Calculated properties

When a sheet of Mo3Se4 [R-3m] (2 layers) is calculated with LDA, the work function is 4.98 eV.

When the FeB-type zirconium monosilicide (010) surface (5.7 Å film) is calculated with GGA-PBEsol, the work function is 3.81 eV.

We ran vdW-DF-C09 on a free-standing 2D crystal of 1T-vanadium(IV) telluride (2 layers) and found that its work function is 4.79 eV. In the lab, VTe2 (P-3m1) shows a work function of 4.7 eV (film, 1 layer, (001) face, 300 K, synchrotron photoemission).

We ran GGA-PBE on the TiTaSi2 (100) surface [Immm, No. 71] (5.3 Å film) and found that its work function is 4.26 eV.

When the LaPtGe (110) surface [I41md, No. 109] (7.6 Å film) is calculated with GGA-PBE, the work function is 3.54 eV.

When a (110)-oriented surface of chromium tetraboride (CrB4) [Immm, No. 71] (7.2 Å film) is calculated with GGA-PBE (remark: doubtful), the work function is 5.19 eV.

We ran r²SCAN on a (311)-oriented surface of thorium hexaboride (ThB6) [Pm-3m, No. 221] (6.2 Å film) and found that its work function is 4.29 eV. Measurements on ThB6 (Pm-3m) find a work function of 2.92 eV (Richardson constant 0.3 A/cm2K2).

We ran r²SCAN on the ThReB4 (010) surface [Cmmm, No. 65] (14.3 Å film) and found that its work function is 3.11 eV.

We ran LDA on the monoclinic cobalt monogermanide (100) surface (5.8 Å film) and found that its work function is 4.27 eV.

We ran optB88-vdW on a free-standing 2D crystal of O1-cobalt(IV) oxide [P-3m1, No. 164] (2 layers) and found that its work function is 8.09 eV.

When the (010) surface of PtPdGe2 [Pmn21] (11.4 Å film) is calculated with GGA-PBE, the work function is 4.58 eV.

When a (100)-oriented slab of TiZr (about 8 Å thick ({11-20} on the underlying hexagonal axes)) is calculated with LDA, the work function is 3.43 eV.

We ran GGA-PBEsol on the CuZnSe2 (11-20) surface [R3m, No. 160] (7.8 Å film) and found that its work function is 5.57 eV.

We ran LDA on a (100)-oriented surface of molybdenum diphosphide (MoP2) [C2/m, No. 12] (3.7 Å film) and found that its work function is 4.86 eV.

We ran LDA on the TaMo4 (110) surface [I4/m, No. 87] (9.9 Å film) and found that its work function is 4.19 eV.

When the L11 CuNi (11-20) surface (7.4 Å film) is calculated with LDA, the work function is 4.85 eV.